Bi4 Cd1 Sr4 Zn1 [Cm] | PBE0 | computed minimum direct energy gap 0.930 eV
Mg2 P2 Sr1 [P-3m1] | DSH | computed minimum direct energy gap 3.241 eV
sphalerite-type CdSe, uniaxial [111] strain of +1.5% | PBEsol | computed minimum direct energy gap 0.402 eV; vs observed: unstrained CdSe (sphalerite, F-43m): band gap 1.7 eV (300 K, direct)
As3 Ga2 In4 P3 [P3m1], at a pressure of 2 GPa | r²SCAN50 | computed minimum direct energy gap 3.189 eV
KNa2As [Fm-3m], on the lattice of KNa2Sb | TASK | computed minimum direct energy gap 2.157 eV
La2 O6 Sc1 Y1 [P-6m2] | HSE06 | computed minimum direct energy gap 2.990 eV
MgHgTe2 [P-4m2], +1% biaxial strain in the (001) plane, other dimensions held | B3LYP+SOC | computed minimum direct energy gap 1.160 eV | E_strain 1.683 meV atom⁻¹ | mean in-plane stress (negative in compression) 0.725 GPa
Ag1 Cs1 I2 [P4/nmm], same cell size and shape as CsAgBr2 | DSH+SOC | computed minimum direct energy gap 3.590 eV
ordered Hf0.5Zr0.5S2 [P-3m1], (0001)-plane biaxial strain: +2.25% | HSE06+D3(BJ) | computed minimum direct energy gap 2.249 eV
Al1 In1 Mg1 O4 [R3m], +3% [0001] uniaxial strain, lateral dimensions fixed | HSE06 | computed minimum direct energy gap 4.308 eV
ZnTe [P6422], +2.4% biaxial strain in the (11-20) plane | DD-r²SCANH | computed minimum direct energy gap 1.354 eV; vs observed: unstrained ZnTe (F-43m): band gap 2.2 eV (approximate)
F1 La1 Se1 [R-3m] | PBEsol | computed minimum direct energy gap 2.441 eV; vs observed: F1 La1 Se1 (P4/nmm): band gap 2.2 eV
Ca4 Cl5 P1 [C2/m], uniaxial [100] strain of -1% | DD-PBE0 | computed minimum direct energy gap 3.929 eV
half-Heusler NbRuSb [F-43m], -3.6% biaxial strain in the (001) plane, other dimensions held | LDA | computed minimum direct energy gap 1.279 eV
ordered Sr0.5Ca0.5S [R-3m] | LDA (VWN) | computed minimum direct energy gap 2.844 eV
GaAlO3 [R3m], at 1.5 GPa | MS-PBEl | computed minimum direct energy gap 3.016 eV; vs observed: GaAlO3 (alloy, R-3c): band gap 6.45 eV (film, XPS energy-loss onset)
S5 Se1 Sn3 [P3m1] | GW (G0W0@HSE06) | computed minimum direct energy gap 2.453 eV
Ga1 Sb1 [P4_2/mnm] | HSE06 | computed minimum direct energy gap 0.766 eV; vs observed: Ga1 Sb1 (sphalerite, F-43m): band gap 0.72 eV
ordered GaSe0.5S0.5 [P3m1], uniaxial [1-100] strain of +0.5% | r²SCAN+D3(BJ) | computed minimum direct energy gap 1.743 eV
MgTe [P42/mnm] | SCAN | computed minimum direct energy gap 3.010 eV; vs observed: MgTe (F-43m): band gap 3.5 eV (quoted in the Experimental column of Table 1)
ordered Sn0.5Ge0.25Si0.25 [R3m], (0001)-plane biaxial strain: -1.5% | evGW0@r²SCAN | computed minimum direct energy gap 0.805 eV
Ba2Bi2O2S3 [C2/m] | DD-r²SCANH | computed minimum direct energy gap 2.677 eV
NaCaIrH6 [F-43m] | r2SCAN | computed minimum direct energy gap 3.831 eV
löllingite (FeAs2), at a pressure of 8 GPa | TM | computed minimum direct energy gap 0.661 eV
C1 N4 Si2 [Aea2], uniaxial [100] strain of -2.4% | HISS | computed minimum direct energy gap 6.583 eV | E_strain 3.780 meV atom⁻¹ | uniaxial stress σ (positive in tension) -3.851 GPa
As1 Ga1 Na1 [C2/m], (001)-plane biaxial strain: -3% | PBEsol | computed minimum direct energy gap 0.566 eV
In2 N4 Sc1 Y1 [P4mm], (001)-plane biaxial strain: +1% | HISS | computed minimum direct energy gap 2.338 eV | E_strain 2.405 meV atom⁻¹ | mean in-plane stress (negative in compression) 3.012 GPa
Ag1 Cd1 Rb1 Te2 [I-4m2], same cell size and shape as RbNaCdTe2 | HSE06 | computed minimum direct energy gap 1.417 eV
Ca1 Ge1 Te2 [R-3m], at a pressure of 1 GPa | HSE06 | computed minimum direct energy gap 2.087 eV
MgCdSe2 [P-4m2] | HSE06 | computed minimum direct energy gap 2.476 eV
Cd1 P3 Sb1 Si2 Zn1 [P1] | PBEsol | computed minimum direct energy gap 0.860 eV
Ag2 Au2 O4 Pb1 Sn1 [C2], (001)-plane biaxial strain: -0.5% | LAK | computed minimum direct energy gap 1.346 eV